Computed values

Compound & Space group & System & measured & Method & Result \\
\hline
ordered NaBr$_{0.5}$Cl$_{0.5}$ & P4/mmm, #123 & - & - & r2SCAN meta-GGA & net moment 0.0 μB per atom \\
Fe3GaGe2 & P6/mmm & (11-21) surface & - & r2SCAN meta-GGA & surface energy 1.6 J/m² \\
Na2HoMoO4(AsO4) & No. 73 & - & - & r2SCAN meta-GGA & energy of formation -2.4 eV per atom \\
V$_{15}$P$_{64}$S & C2, #5 & - & - & r2SCAN meta-GGA & volume 17 Å³ per atom \\
ZrTaSb (001) surface & I4/mmm, #139 & sites: 1 & - & RPA, on RPBE's structures & adsorption energy of H in the RPA 0.25 eV \\
MnP-type NiGe (011) surface & - & non-spin-polarized & - & r2SCAN meta-GGA & surface energy 1.3 J/m² \\
Al$_{2}$Ge$_{2}$O$_{7}$ & C2/c, #15 & - & - & a search for hops corrected in HSE06 (with a learned potential, which alone relaxed some or all structures) & migration barrier for interstitial H in all three directions, by HSE06 1.075 eV \\
Er$_{3}$CuGe$_{3}$ & C2/m, #12 & - & - & r2SCAN meta-GGA & density 9.24 g/cm³; energy above competing phases 29 meV/atom; states at Fermi level 0.32 per eV per atom \\
La$_{6}$WO$_{12}$ (0001) surface & R$\bar{3}$, #148 & - & - & r²SCAN+rVV10 & ionization potential 5.5 eV \\
Ga$_{16}$Al$_{16}$As$_{31}$P & Fmm2, #42 & - & - & r²SCANh & net moment 0.0 μB per atom \\
CrB$_{2}$ (01$\bar{1}$2) surface & R$\bar{3}$m, #166 & - & CrB2 (P6/mmm): work function = 3.18 eV & r2SCAN meta-GGA & work function 4.2 eV \\
CuAl$_{2}$AsSe$_{2}$ & I$\bar{4}$m2, #119 & - & - & r²SCAN+rVV10 & density 4.45 g/cm³; energy above competing phases 13 meV/atom; cohesive energy 4.03 eV/atom \\
Hf$_{4}$NiGe$_{4}$ (20$\bar{1}$) surface & C2/m, #12 & non-spin-polarized & - & r2SCAN meta-GGA & surface energy 1.4 J/m² \\
Ag$_{2}$CdSiS$_{4}$ & Pmn2$_{1}$, #31 & - & band gap = 2.56 eV (powder, diffuse reflectance) & HSEsol & calculated least direct gap 2.18 eV; calculated band gap with spin-orbit coupling 2.18 eV; density 4.65 g/cm³; energy above competing phases -16 meV/atom \\
YAg & Pm-3m & (110) surface & - & r2SCAN meta-GGA & work function 3.4 eV \\
Zn$_{3}$P$_{2}$S$_{8}$ (211) surface & I$\bar{4}$m2, #119 & - & - & r2SCAN meta-GGA & surface energy 0.2 J/m² \\